DFT results

At the DFT-PBEsol level, Sn substituting for Al in B2 NiAl [Pm-3m] (1 in 16) shows a unit-cell parameter a of 2.880 Å, a mean dopant–neighbour distance over the 8 closest atoms of 2.557 Å and a change in cell volume per atom of 1.909 %.
According to PBE+D3(BJ), a neutral Zn antisite on the In site in In2ZnS4 [#141] (28-atom cell, from the pure elements) (remark: doubtful: it includes the strain energy of another functional's geometry) has a formation energy E_f of 1.2 eV.
According to DFT-PBEsol, the (010) MoNb surface [#65] (11.4 Å film) has a DOS within ~0.2 eV of E_F of 0.833 states/eV per atom.
According to SevenNet-0 (machine-learned potential), Ru2VY [#123] has a frequency of the lowest Γ-point optical mode (negative values denote imaginary frequencies) of 94.77 cm-1.
At the DFT-PBEsol level, the (010) InBr surface [#63] (12.1 Å film) shows a mean NN distance of 2.979 Å, a height difference between the highest and lowest nuclei in the film of 9.465 Å and a closest atom–atom distance of 2.969 Å.
According to PBE+D3(BJ), a Si atom occupying an As lattice site in InAlAsBi [#160] (1 in 7) has a calculated energy gap between occupied and unoccupied states of 0.000 eV.
According to DFT-PBEsol, the (010) Al5Cu2Ag2Ni surface [#8] (8.2 Å film) has a workfunction of 4.7 eV.
At the AM05 level, NaLiVBiO6 [R3] (remark: doubtful) shows a hole effective mass (harmonic mean over directions) of 1.964 m_e.
As measured, MoSe2 (1H monolayer, P63/mmc) has an electron mass of 0.8 m_e (monolayer, temperature dependence of Shubnikov-de Haas oscillation amplitude). At the rVV10 level, 3R-MoSe2 [R3m] shows an electron effective mass m* of 0.55 m_e.
At the DFT (r2SCAN) level, ScTi2TaO8 [I-4] shows a calculated electronic band gap of 3.3 eV.
At the DFT (r2SCAN) level, the (010) MoW3Si8 surface [#71] (3.9 Å film) (remark: doubtful: it includes the strain energy of another functional's geometry) shows a surface energy γ of 2.6 J m-2.
According to revPBE, a sheet of SnGe3S4Se4 (remark: doubtful: it includes the strain energy of another functional's geometry) has a mixing energy relative to isostructural SnSSe and GeSSe sheets of 15.41 meV per atom.